DFT results

hexagonal Co6ZnGaSn4 (P6/mmm)
functional: HSE06
remark: doubtful
mean atomic volume: 17.2 Å^3/atom

Pd5Pb (C2/m)
functional: PET-MAD-S 1.6 (machine-learned potential)
mean atomic volume: 16.2 Å^3/atom

TiPtCu (P4/nmm)
functional: SG4
mean atomic volume: 14.3 Å^3/atom

zinc-blende BP (F-43m), -3.6% biaxial strain in the (111) plane
functional: SOGGA
mean atomic volume: 10.8 Å^3/atom
observed: unstrained BP (F-43m): volume = 11.77 Å³/atom (diffraction)

BTe (P-3m1)
functional: LDA
mean atomic volume: 20.6 Å^3/atom

HfSn2O6 (P-31m), -1.2% uniaxial strain along [0001]
functional: HSE06
mean atomic volume: 12.0 Å^3/atom

rhombohedral Ti4Pt (R-3m)
functional: LDA
mean atomic volume: 15.1 Å^3/atom

cubic ZrCr2Mn (F-43m)
functional: LAK
mean atomic volume: 14.1 Å^3/atom

cubic Mg3Y (Pm-3m)
functional: HSE06
mean atomic volume: 25.5 Å^3/atom

orthorhombic barium antimonate (Pbam)
functional: r2SCAN
mean atomic volume: 13.7 Å^3/atom
observed: BaSb2O6 (P-31m): volume = 15.59 Å³/atom (294 K, diffraction)

SrCuH3 (Cmc21)
functional: r2SCAN
mean atomic volume: 12.3 Å^3/atom

monoclinic NiCuAl2 (Cm)
functional: SevenNet-0 (machine-learned potential)
mean atomic volume: 12.8 Å^3/atom

tetragonal SrCa2NSb (P4/mmm)
functional: PBEsol
mean atomic volume: 23.8 Å^3/atom

Hf4C2AsTe (P-6m2)
functional: BEEF-vdW
mean atomic volume: 16.8 Å^3/atom

hexagonal LaRhAs (P63/mmc)
functional: TM
mean atomic volume: 21.5 Å^3/atom
observed: LaRhAs (I41md): volume = 21.84 Å³/atom (diffraction)

rhombohedral Zn2STe (R3m)
functional: r2SCAN
mean atomic volume: 23.9 Å^3/atom

CsRbNaAlH6 (F-43m), -1% biaxial strain in the (001) plane
functional: r2SCAN
mean atomic volume: 14.9 Å^3/atom

Na2Pd3 (Immm)
functional: PBEsol
mean atomic volume: 20.1 Å^3/atom

MgCu2SiTe4 (I-42m)
functional: optB88-vdW
mean atomic volume: 28.7 Å^3/atom

orthorhombic Ta3P5 (Cmcm), ε_biax = +3% in the (010) plane
functional: HSE06
mean atomic volume: 19.3 Å^3/atom

trigonal Ge2SSeTe2 (P3m1)
functional: r²SCAN+rVV10
mean atomic volume: 24.7 Å^3/atom

hexagonal LaIrZn (P-6m2)
functional: HSE06
mean atomic volume: 22.0 Å^3/atom

tetragonal NbSbO5 (P4/n)
functional: PBEsol
mean atomic volume: 13.5 Å^3/atom

rhombohedral scandium iodide (R-3), ε_biax = +3% in the (0001) plane
functional: rVV10
mean atomic volume: 39.6 Å^3/atom